Calculated properties

HSE06@PBE predicts that the (110) surface of HfMoN2O2 [C2/m] (3.7 Å film) (remark: doubtful: the cells may differ in a second way, such as a distortion that only some of them made, so their differences needn't come from the stated change) has a computed lowest direct bandgap of 2.967 eV.
DFT (LDA) predicts that Janus PtSSe [P3m1, No. 156] has an average Fermi velocity of 4.140 10⁵ m/s.
DFT-PBEsol predicts that the BiSn(001) surface [Cmce, No. 64] (d_slab = 6.5 Å) has a vacuum work function of 3.94 eV.
DFT (LDA) predicts that the V_O⁰ defect (site 2 of 3) in ε-MoO₃ (32-atom host supercell, O-rich regime) (remark: doubtful: it includes the strain energy of another functional's geometry) has a formation enthalpy of 5.10 eV.
DFT-PBEsol predicts that the Mo₂W₃(110) surface [I4/mmm, No. 139] (d_slab = 6.7 Å) has a vacuum work function of 4.86 eV.
MACE-MPA-0+D3(BJ) (machine-learned potential) gives the AlGaInAs₃(112̄0) surface [P3m1, No. 156] (d_slab = 8.3 Å) a surface formation energy of 0.73 J/m^2.
DFT-PBE predicts that AlGaIn₂Sb₄ [Cm, No. 8] has a V/N of 33.3 A^3/atom.
DFT-PBE gives the V_Si⁰ defect (site 6 of 9) in Ge₅Si₉ [P1, No. 1] (cell size N_atoms = 28) a mean radial displacement of the defect's first coordination shell (positive outward) of -0.240 Å and a largest atomic shift in the host crystal of 0.317 Å.
rev-vdW-DF2 predicts that SnSTe [P3m1, No. 156] has a V/N of 27.0 A^3/atom.
DFT-r2SCAN predicts that the (0001) surface of beta-Sn3N4 [P63/m] (8.6 Å film) has an IP of 5.95 eV. As measured, Sn3N4 (Fd-3m) has an ionisation energy of 5.9 eV (film).
DFT-PBEsol gives the VScB₂(010) surface [P2₁/m, No. 11] (d_slab = 7.6 Å) a vacuum work function of 3.60 eV.
MACE-MPA-0 (machine-learned potential) gives Hf3Rh3Si2Ge [P-6] a V/N of 16.1 A^3/atom.
DFT-PBE gives the (010) surface plane of ferroselite (FeSe₂) (d_slab = 8.7 Å) (remark: doubtful) a surface formation energy of 0.94 J/m^2.
HSE06@PBE predicts that the (100) surface of HfO2 [P42/nmc] (8.8 Å film) has an IP of 6.23 eV.
DFT-PBE gives 1T-TaS2 [P-3m1] a DOS near EF (about ±0.4 eV) of 0.456 states/eV per atom.
HSE06@PBE predicts that the Zn₂SSe(112̄0) surface [P3m1, No. 156] (d_slab = 5.8 Å) has a computed lowest direct bandgap of 3.610 eV.